Simulation summary

MoAlB MAB phase (Cmcm) by r2SCAN -> average volume per atom 11.6 A^3/atom [experiment: volume 11.61 Å³/atom (diffraction)]
Ta-Cr-Mn compound Ta6Cr5Mn (Immm, No. 71) by r2SCAN -> orbital-resolved DOS at E_F for Ta 5d (eV⁻¹ per Ta atom) 0.42, orbital-resolved DOS at E_F for Cr 3d (eV⁻¹ per Cr atom) 0.89, orbital-resolved DOS at E_F for Mn 3d (eV⁻¹ per Mn atom) 0.53
strontium tin telluride (SrSn2Te3) (Immm, No. 71) by r2SCAN+rVV10 -> electron density-of-states effective mass 0.73 m_e, electron effective density of states (Nc) at 300 K 1.6e+19 cm^-3, energy offset of the second conduction band from the first 0.14 eV, hole effective mass m_p* 0.16 m_e, hole density-of-states effective mass 0.29 m_e, hole effective density of states (Nv) at 300 K 3.9e+18 cm^-3
NbRuPtZn (I-4m2) by r2SCAN -> free-carrier plasma frequency 5.06 eV, RMS Fermi velocity 6.54 ×10⁵ m/s, ρ_0λ product 12.9 ×10⁻¹⁶ Ω m², lowest Drude plasma frequency 3.07 eV, maximum plasma frequency 7.61 eV, resistivity–mean free path product along the best axis 5.75 ×10⁻¹⁶ Ω m²
Sc-Au-Zn compound ScAu2Zn4 (P42/mnm, No. 136) by r2SCAN -> R at λ = 450 nm 60 %, R at λ = 550 nm 58 %, R at λ = 633 nm 60 %, R at λ = 650 nm 61 %
C8H14 (P21/c) by r2SCAN+rVV10 -> C 2p electron count per atom (filled states) 3.2, mean energy of the filled carbon 2p states measured from the valence band edge -4.02 eV, H 1s electron count per atom (filled states) 0.7, mean energy of the filled hydrogen 1s states measured from the valence band edge -4.50 eV
Sc-Pt-In-Al compound Sc2Pt2In3Al (Cm, No. 8) by r2SCAN -> zz component of the Al electric-field-gradient tensor in its principal axis system 2.39 ×10²¹ V/m², asymmetry parameter η of the Al EFG tensor 0.22, magnitude of C_Q(Al) 8.48 MHz, highest nuclear quadrupole resonance frequency of aluminum 2.52 MHz
D019 Co3Nb by r2SCAN -> Nb 4d electron count per atom (filled states) 4.4, band center ε_4d − E_F of occupied Nb states -2.88 eV, Co 3d electron count per atom (filled states) 7.8, band center ε_3d − E_F of occupied Co states -2.02 eV